Computed values

SevenNet-0+D3(BJ) (machine-learned potential) gives ordered MgS0.5Se0.25Te0.25 (space group #38) (remark: without LO-TO splitting) a maximum zone-center phonon frequency (no LO-TO splitting) of 323 cm-1.
PBEsol predicts that ZnGa2HfN4 (space group #121) (remark: without LO-TO splitting) has a maximum zone-center phonon frequency (no LO-TO splitting) of 727 cm-1.
HSE06 gives CaMg5P4 (space group #164) (+0.8% isotropic strain within the (0001) plane) (remark: without LO-TO splitting) a maximum zone-center phonon frequency (no LO-TO splitting) of 356 cm-1.
r2SCAN+D3(BJ) predicts that Br (space group #87) (remark: without LO-TO splitting) has a maximum zone-center phonon frequency (no LO-TO splitting) of 209 cm-1. In the lab, Br (Cmce) shows a highest zone-centre phonon of 302 cm⁻¹ (Raman spectroscopy).
PBEsol gives ZnSe (space group #160) (remark: without LO-TO splitting) a maximum zone-center phonon frequency (no LO-TO splitting) of 241 cm-1. In the lab, ZnSe (zinc blende, F-43m) shows a highest zone-centre phonon of 205 cm⁻¹ (powder, 300 K, Raman scattering).
AM05 gives fluorite CaF2 (remark: without LO-TO splitting) a maximum zone-center phonon frequency (no LO-TO splitting) of 313 cm-1. Experiment gives CaF2 (Fm-3m) a highest zone-centre phonon of 320 cm⁻¹ (fluorite, Raman spectroscopy).
r2SCAN gives ordered Mg0.2Cd0.2Zn0.6Se (space group #160) (at the lattice parameters of MgCdZn3S5) (remark: without LO-TO splitting) a maximum zone-center phonon frequency (no LO-TO splitting) of 392 cm-1.
PBEsol predicts that RbNbS2 (space group #187) (remark: without LO-TO splitting) has a maximum zone-center phonon frequency (no LO-TO splitting) of 407 cm-1.
rVV10 predicts that TiPt2S2Se4 (space group #156) (remark: without LO-TO splitting) has a maximum zone-center phonon frequency (no LO-TO splitting) of 303 cm-1.
PBEsol predicts that AuNiIn (space group #216) (at the lattice parameters of AuAgIn) (remark: without LO-TO splitting) has a maximum zone-center phonon frequency (no LO-TO splitting) of 127 cm-1.
HISS predicts that LaCuOTe (space group #129) (remark: without LO-TO splitting) has a maximum zone-center phonon frequency (no LO-TO splitting) of 433 cm-1.
r2SCAN predicts that AgInSiSe4 (space group #82) (remark: without LO-TO splitting) has a maximum zone-center phonon frequency (no LO-TO splitting) of 409 cm-1.
rev-vdW-DF2 gives ordered In0.5Al0.5As0.75Sb0.25 (space group #160) (remark: without LO-TO splitting) a maximum zone-center phonon frequency (no LO-TO splitting) of 340 cm-1.
r2SCAN gives ordered AlP0.75Sb0.25 (space group #156) (remark: without LO-TO splitting) a maximum zone-center phonon frequency (no LO-TO splitting) of 456 cm-1.
r2SCAN+D3(BJ) predicts that HgP2 (space group #194) (P = 4 GPa) (remark: without LO-TO splitting) has a maximum zone-center phonon frequency (no LO-TO splitting) of 533 cm-1.
r2SCAN gives Be2Zn3Se4Te (space group #160) (-1% isotropic strain within the (11-20) plane) (remark: without LO-TO splitting) a maximum zone-center phonon frequency (no LO-TO splitting) of 547 cm-1.
PBEsol predicts that PbGeO4 (space group #119) (remark: without LO-TO splitting) has a maximum zone-center phonon frequency (no LO-TO splitting) of 720 cm-1.
HSE06 predicts that MgHg2Te3 (space group #44) (P = 4 GPa) (remark: without LO-TO splitting) has a maximum zone-center phonon frequency (no LO-TO splitting) of 285 cm-1.
HSE06 predicts that fluorite-type CrO2 (space group Fm-3m) (remark: without LO-TO splitting) has a maximum zone-center phonon frequency (no LO-TO splitting) of 649 cm-1. In the lab, CrO2 (P42/mnm) shows a highest zone-centre phonon of 682 cm⁻¹ (polarized Raman spectroscopy).
PBEsol gives MgRuO4 (space group #30) (-0.8% isotropic strain within the (001) plane) (remark: without LO-TO splitting) a maximum zone-center phonon frequency (no LO-TO splitting) of 725 cm-1.
r2SCAN predicts that Mg2La2Ag3AuAl2 (space group #5) (remark: without LO-TO splitting) has a maximum zone-center phonon frequency (no LO-TO splitting) of 271 cm-1.
LDA gives Pt3Cd (space group Pm-3m) (+1.6% biaxial strain in the (001) plane) (remark: without LO-TO splitting) a maximum zone-center phonon frequency (no LO-TO splitting) of 198 cm-1.
SG4 predicts that cubic perovskite CsYbCl3 (space group Pm-3m) (+1.6% uniaxial strain along [110]) (remark: without LO-TO splitting) has a maximum zone-center phonon frequency (no LO-TO splitting) of 233 cm-1.
PET-OMat-S (machine-learned potential) gives ordered BaMg0.5Cd0.5Zn2Au2 (space group #12) (remark: without LO-TO splitting) a maximum zone-center phonon frequency (no LO-TO splitting) of 202 cm-1.